Computed values

Task: estimate the rev-vdW-DF2 result for In4C2Ge [R3m].
Answer: electronic DOS in a window of about ±0.2 eV centered on the Fermi energy 0.318 states/eV per atom

Task: estimate the PBE result for face-centered cubic Au.
Answer: ν (Hill average) 0.432, longitudinal sound velocity vl (polycrystalline) 3.030 km/s, polycrystalline transverse sound velocity 1.050 km/s and Debye temperature from elastic constants 135.1 K
As measured, it has a Poisson's ratio of 0.42 (hard drawn), a longitudinal speed of sound of 3.24 km/s (approximate), a transverse speed of sound of 1.2 km/s (approximate) and a Debye temperature of 170 K (fcc, 298 K).

Task: estimate the SevenNet-l3i5 (machine-learned potential) result for RuNiSi [F-43m].
Answer: K0 323 GPa

Task: estimate the r²SCAN result for 1T-PdTe2.
Answer: electronic DOS in a window of about ±0.2 eV centered on the Fermi energy 0.460 states/eV per atom, average electron speed at the Fermi level 6.545 10⁵ m/s and melting temperature 890.6 K
In experiments on PdTe2 (P-3m1), the melting point is 1025 K.

Q: What does MACE-MPA-0 (machine-learned potential) give for YLuO3 [P3m1] (+1.6% uniaxial strain along [0001])?
A: The cell volume per atom is 13 Å^3/atom.

Q: What does PBEsol+D3(BJ) give for AlBP2 [P-6m2]?
A: The electronic DOS in a window of about ±0.4 eV centered on the Fermi energy is 0.292 states/eV per atom.

Q: What does PBE give for TiNi2Al [Fm-3m]?
A: The electronic DOS in a window of about ±0.2 eV centered on the Fermi energy is 0.884 states/eV per atom and the average electron speed at the Fermi level is 2.845 10⁵ m/s.

Task: estimate the PBE result for Re2SeTe3 [P3m1] (remark: doubtful: it includes the strain energy of another functional's geometry).
Answer: formation energy 0.2 eV per atom

Q: What does PET-MAD-S 1.6 (machine-learned potential) give for Hf5ZrN6 [P2/m] ([010] axis strained uniaxially by -1%)?
A: The cell volume per atom is 12 Å^3/atom.

Q: What does PW91 give for SrRuO3 [I4/mcm] ([110] axis strained uniaxially by +1%)?
A: The total magnetic moment per atom is 0.4 μ_B/atom.
Measurements on unstrained SrRuO3 (orthorhombic distorted perovskite (GdFeO3 type), Pnma) find a saturation moment per atom of 0.28 μB (high-field magnetization).

Q: What does r²SCAN give for cubic BaTiO3 [Pm-3m] (uniaxially strained by +2% along [111], zero transverse strain)?
A: The electron effective mass is 0.64 m₀.
As measured, BaTiO3 (P4mm) has an electron mass of 6.5 m_e (n-type).

Task: estimate the PBEsol result for SnPb2Ge3 [I-4m2] (uniaxially strained by +4.5% along [100], zero transverse strain).
Answer: average nearest-neighbor distance ⟨dNN⟩ 2.730 Å, shortest Ge–X distance (X in the first shell) 2.695 Å and longest Ge bond length in the first coordination shell 2.782 Å

Q: What does PBE+D3(BJ) give for BiSb3Se3Te3 [R3m] (-0.8% uniaxial strain along [100]) (remark: doubtful: the gap is so narrow that the bands may be inverted)?
A: The electron effective mass is 0.10 m₀.

Q: What does SevenNet-l3i5 (machine-learned potential) give for CoNiO2 [R-3m] (remark: doubtful: it relaxed to a cell whose proportions differ from the given one's by over 8%)?
A: The cell volume per atom is 10 Å^3/atom.

Q: What does HSE06@PBE give for NaPO3 [R3m]?
A: The calculated minimum direct band gap is 4.987 eV.

Q: What does GLLB-SC give for Cs2SrV4O12 [P4/mmm]?
A: The electron effective mass is 3.18 m₀.

Q: What does PBE give for ScGaO3 [R3c] (remark: without LO-TO splitting)?
A: The highest-frequency Γ mode without LO–TO splitting is 623 cm-1.

Task: estimate the PBE result for GeBiSbS4 [I-4m2].
Answer: cell volume per atom 24 Å^3/atom

Task: estimate the PBE result for fluorite-type CoSi2 ((001) in-plane biaxial strain of +0.75%).
Answer: frequency of the lowest Γ-point optical mode (negative values denote imaginary frequencies) 315.6 cm-1

Task: estimate the PBEsol result for Ta2NbN3 [Imm2] (ordering with Imm2 symmetry, 50% of pairs unlike).
Answer: formation energy -1.4 eV per atom

Task: estimate the EAM (force field) result for AlW [P3m1].
Answer: cell volume per atom 17 Å^3/atom

Q: What does PBEsol give for Hf3Si3N8 [R3] (+1.5% uniaxial strain along [1-100], other dimensions held)?
A: The E_strain is 1.730 meV per atom and the stress along the uniaxial loading direction (positive for tension) is 3.308 GPa.

Task: estimate the PBE result for HfNb3S8 [P-3m1].
Answer: electronic DOS in a window of about ±0.4 eV centered on the Fermi energy 0.453 states/eV per atom

Task: estimate the r²SCAN+rVV10 result for CeLaFe4 [F-43m] (remark: doubtful: it includes the strain energy of another functional's geometry).
Answer: formation energy 0.2 eV per atom

Task: estimate the PET-MAD-S 1.6 (machine-learned potential) result for beta-Sn3N4 [P6_3/m] (+3% (0001) biaxial strain, out-of-plane dimension fixed).
Answer: frequency of the lowest Γ-point optical mode (negative values denote imaginary frequencies) 62.40 cm-1

Q: What does B3PW91 give for ScInN2 [Pmn2_1] (uniaxially strained by +2.4% along [001], zero transverse strain)?
A: The calculated band gap is 2.7 eV.

Q: What does PBEsol give for ScZnInO4 [R3m]?
A: The Debye temperature from elastic constants is 450.8 K.

Q: What does vdW-DF-cx give for Fe6PtAg [P4/mmm] (remark: doubtful: it includes the strain energy of another functional's geometry)?
A: The formation energy is 0.2 eV per atom.

Task: estimate the GFN1-xTB (tight binding) result for GeSi5N8 [I-4] (+1.6% biaxial strain in the (001) plane).
Answer: calculated minimum direct band gap 3.703 eV

Task: estimate the r²SCAN result for zincblende SiGe (remark: without LO-TO splitting).
Answer: highest-frequency Γ mode without LO–TO splitting 417 cm-1
As measured, Si0.5Ge0.5 (diamond-type random alloy, Fd-3m) has a highest zone-centre phonon of 490 cm⁻¹ (film, 300 K, Raman scattering).

Task: estimate the PBEsol result for NbW3O8 [P2/m].
Answer: formation energy -2.2 eV per atom

Q: What does rigid-ion Morse (force field) give for ZrGeSi2O8 [I-4]?
A: The frequency of the lowest Γ-point optical mode (negative values denote imaginary frequencies) is -63.43 cm-1.